Computed values

Q: What does PET-OMat-S (machine-learned potential) give for barium lead phosphide (BaPb2P2) in P-3m1, trigonal?
A: The modulus of rigidity (Hill average) is 11.54 GPa, the Young's modulus (Voigt–Reuss–Hill average) is 30.70 GPa, the C11 is 61.47 GPa, the C12 is 22.34 GPa, the C13 is 9.35 GPa and the C33 is 65.78 GPa.

Task: estimate the DFT-PBEsol result for quartz-type GeO2 (+3% biaxial strain in the (0001) plane, other dimensions held).
Answer: average electron effective mass 0.42 m_e

Task: estimate the rigid-ion Morse (force field) result for BaCaTi2O6 in P4mm (remark: doubtful: it relaxed to a cell whose proportions differ from the given one's by over 8%).
Answer: modulus of rigidity (Hill average) 86.90 GPa, Young's modulus (Voigt–Reuss–Hill average) 222.5 GPa, C11 316.5 GPa, C12 62.24 GPa, C13 126.7 GPa and C33 253.7 GPa

Q: What does MACE-MPA-0 (machine-learned potential) give for NbTa2C2Si in P-3m1?
A: The lowest optical phonon frequency at Γ (imaginary shown as negative) is 52.09 cm⁻¹.

Q: What does DFT-PBEsol give for AlB2N2P in P3m1, trigonal (remark: without LO-TO splitting)?
A: The highest optical phonon frequency at Γ is 980 cm⁻¹.

Q: What does PET-OMat-S (machine-learned potential) give for ordered SnS0.5Se0.5 in R-3m, rhombohedral (at 0.5 GPa)?
A: The lowest optical phonon frequency at Γ (imaginary shown as negative) is -33.23 cm⁻¹.

Task: estimate the DFT-PBE result for silver copper bromide (AgCu2Br3) in Cmcm, orthorhombic.
Answer: hole conductivity effective mass (directional harmonic mean) 8.162 m_e

Q: What does DFT-PBE give for strontium gallium aluminum germanide (Sr2GaAl2Ge) in Pmm2, orthorhombic (-0.75% biaxial strain in the (100) plane)?
A: The DOS near EF (about ±0.2 eV) is 0.354 states/eV per atom.

Q: What does PBE+D4 give for LaSbN2Br2 in Pmm2, orthorhombic?
A: The ΔHf is -0.63 eV atom⁻¹.

Task: estimate the TPSS result for W3ReS6Se2 in P3m1.
Answer: DOS near EF (about ±0.4 eV) 0.220 states/eV per atom

Q: What does DFT (LDA) give for lithium titanium oxide (Li2TiO3) in C2/c, monoclinic (on the lattice of Li2ZrO3)?
A: The hole conductivity effective mass (directional harmonic mean) is 1.218 m_e.

Q: What does DFT (LDA) give for Ga2NP in P-6m2, hexagonal?
A: The cell volume per atom is 18.9 Å³ per atom.

Q: What does DFT-PBEsol give for the Ti-Co-Ir compound TiCoIr in Imma, orthorhombic (on the lattice of WCoIr)?
A: The DOS near EF (about ±0.2 eV) is 1.309 states/eV per atom.

In the lab, ZrO2 (P21/c) shows a smallest direct gap of 5.3 eV (monoclinic, electron energy loss spectroscopy).
Q: What does DFT-PBE give for monoclinic ZrO2 in P21/c, monoclinic?
A: The calculated min. direct gap is 3.534 eV.

Task: estimate the SevenNet-l3i5 (machine-learned potential) result for scandium aluminum phosphide (ScAlP2) in P4/mmm, tetragonal.
Answer: ΔHf -0.84 eV atom⁻¹

Q: What does DFT (r2SCAN) give for protactinium antimonide (Pa3Sb4) in I-43d, cubic (-1% uniaxial strain along [110])?
A: The DOS near EF (about ±0.4 eV) is 2.200 states/eV per atom, the elastic strain energy is 0.927 meV/atom and the uniaxial normal stress (compression negative) is -1.159 GPa.

Q: What does MACE-MPA-0 (machine-learned potential) give for lanthanum nickel boride (LaNi3B2) in P6/mmm, hexagonal (remark: without LO-TO splitting)?
A: The highest optical phonon frequency at Γ is 494 cm⁻¹.

Q: What does PBE+D3(BJ) give for ordered HgS0.5Se0.5 in P3m1, trigonal (-1.2% biaxial strain in the (0001) plane)?
A: The elastic strain energy is 2.101 meV/atom and the direction-averaged in-plane stress σip (positive for tension) is -0.969 GPa.

Q: What does SevenNet-0 (machine-learned potential) give for ordered CdS0.5Se0.25Te0.25 in Cm, monoclinic (-1.5% uniaxial strain along [010])?
A: The cell volume per atom is 29.4 Å³ per atom.

Task: estimate the DFT-PBEsol result for the Co-Ag-Cu compound CoAgCu2 in C2/m, monoclinic (+3% biaxial strain in the (001) plane).
Answer: magnetic moment 0.40 μB per atom

Task: estimate the DFT-PBE result for CrTiNbN3 in P3m1 (-1% biaxial strain in the (0001) plane) (remark: doubtful).
Answer: DOS near EF (about ±0.4 eV) 0.423 states/eV per atom and elastic strain energy 2.912 meV/atom

Q: What does DFT-PBEsol give for a 2D form of ordered In0.75Ga0.25Se0.75S0.25 (-0.75% biaxial strain in its plane)?
A: The electron affinity χ is 4.29 eV.

When GaP (F-43m) is measured, the volume is 20.24 Å³/atom (diffraction).
Task: estimate the DFT (LDA) result for zinc-blende GaP in F-43m.
Answer: cell volume per atom 19.7 Å³ per atom

Task: estimate the DFT (r2SCAN) result for cubic CaMoO3 (at 2 GPa).
Answer: calculated Eg 0.00 eV